Formula & Space group & System & Theory & Remark & Result & experiment \\
\hline
VMo2NbC4 & #65 & - & DFT-PBEsol & - & Debye characteristic temperature from elastic data 775.8 K & - \\
CsRb5Au2Br4 & #12 & -0.5% (001) biaxial strain & DFT (r2SCAN) & - & average volume per atom 42.8 Å³/atom & - \\
Ta3Pd & Cmmm & - & HSEsol & - & isotropic aggregate V_S 1.852 km s⁻¹; Debye characteristic temperature from elastic data 243.6 K & - \\
sulphur & #12 & - & rev-vdW-DF2 & - & average volume per atom 23.3 Å³/atom & S (Fddd): volume 25.76 Å³/atom (298 K, diffraction) \\
La2SbO2 & #139 & - & DFT (LDA) & - & calculated band gap E_g 0.00 eV & La2SbO2 (anti-ThCr2Si2 type tetragonal, I4/mmm): band gap 0.17 eV (film, optical absorption) \\
Fe5NiGa2 & I4/mmm & -3% biaxial strain in the (100) plane, other dimensions held & r2SCAN+rVV10 & - & net spin moment 1.54 μB per atom & - \\
PbGe2F6 & #12 & - & DFT (r2SCAN) & - & lowest zone-center optical phonon frequency (negative if imaginary) 11.66 cm^-1; average high-frequency dielectric constant 3.003; long-wavelength index of refraction (isotropic average) 1.733 & - \\
Mn2CoAl & #216 & -3% (110) biaxial strain & hybrid DFT (HSE06) & doubtful: the run may have ended in a false, metastable or unconverged electronic or spin state & net spin moment 2.01 μB per atom & unstrained Mn2CoAl (F-43m): saturation moment per atom 0.4825 μB (polycrystal, spontaneous magnetisation from isotherms at 2 K up to 10 T) \\
calcium carbonate & #44 & - & AM05 & doubtful: it includes the strain energy of another functional's geometry & formation energy per atom -2.22 eV atom⁻¹ & CaCO3 (R-3c): formation enthalpy -1207.6 kJ/mol (298 K) \\
cesium lead tribromide & #140 & +1.6% (110) biaxial strain & DFT-PBEsol & - & energy relative to the unstrained structure 3.010 meV atom⁻¹; average of the two in-plane principal stresses (tension taken as positive) 0.746 GPa & - \\
ScCd3AlO6 & #160 & at 12 GPa & evGW@r2SCAN & - & calculated band gap E_g 2.46 eV & - \\
B4PAs2Sb & #25 & +0.5% (100) biaxial strain & hybrid DFT (HSE06) & - & calculated lowest direct bandgap 1.367 eV & - \\